DFT results

zinc sulphide (P6₃/mmc) was studied in PBEsol, where its frequency of the lowest Γ-point optical mode (negative values denote imaginary frequencies) equals 65.68 cm^-1 and its mean electronic dielectric constant ε_∞ equals 10.85. Experimentally, ZnS (cubic, F-43m) has an electronic permittivity of 5.1 (298 K).

PbCdSSe (Pmm2) was studied in PET-OMAD-S (machine-learned potential), where its frequency of the lowest Γ-point optical mode (negative values denote imaginary frequencies) equals 41.40 cm^-1.

Within PET-OMat-S (machine-learned potential), WMo₆C₇ (Cm) is found to have a frequency of the lowest Γ-point optical mode (negative values denote imaginary frequencies) of 110.7 cm^-1.

Within LDA, CuAu-ordered Ga2SbAs (P-4m2) (+1.12% shear strain between [110] and [001]) is found to have a frequency of the lowest Γ-point optical mode (negative values denote imaginary frequencies) of 61.59 cm^-1.

Within LDA, SiSn (R-3m) is found to have a frequency of the lowest Γ-point optical mode (negative values denote imaginary frequencies) of 62.20 cm^-1.

Within SevenNet-0 (machine-learned potential), Mn₆CuZnN₂ (P4/mmm) is found to have a frequency of the lowest Γ-point optical mode (negative values denote imaginary frequencies) of 53.04 cm^-1.

PbMgSeTe (R3m) was studied in PET-MAD-S 1.6 (machine-learned potential), where its frequency of the lowest Γ-point optical mode (negative values denote imaginary frequencies) equals 57.82 cm^-1.

Ru4Ir3 (R-3m) was studied in PET-OMat-S (machine-learned potential), where its frequency of the lowest Γ-point optical mode (negative values denote imaginary frequencies) equals 63.99 cm^-1.

Within PBE, cubic BTO is found to have a frequency of the lowest Γ-point optical mode (negative values denote imaginary frequencies) of -247.4 cm^-1 and a mean electronic dielectric constant ε_∞ of 6.782. When BaTiO3 (tetragonal perovskite, P4mm) is measured, the electronic permittivity is 5.3 (single crystal, ellipsometry).

Within PBEsol, PbCd₂F₆ (I4/mmm) (remark: doubtful) is found to have a frequency of the lowest Γ-point optical mode (negative values denote imaginary frequencies) of -94.40 cm^-1.

ordered Hf₀.₅Ti₀.₅O₂ (P4̄2₁m) was studied in PBE (remark: doubtful), where its frequency of the lowest Γ-point optical mode (negative values denote imaginary frequencies) equals -43.63 cm^-1.

Within PBEsol, double perovskite cesium sodium scandium chloride (Fm3̄m) is found to have a frequency of the lowest Γ-point optical mode (negative values denote imaginary frequencies) of 34.12 cm^-1, a mean electronic dielectric constant ε_∞ of 3.026, a polarization-averaged long-wavelength refractive index of 1.740 and a birefringence n_∥ − n_⊥ relative to the optic axis of 0.000.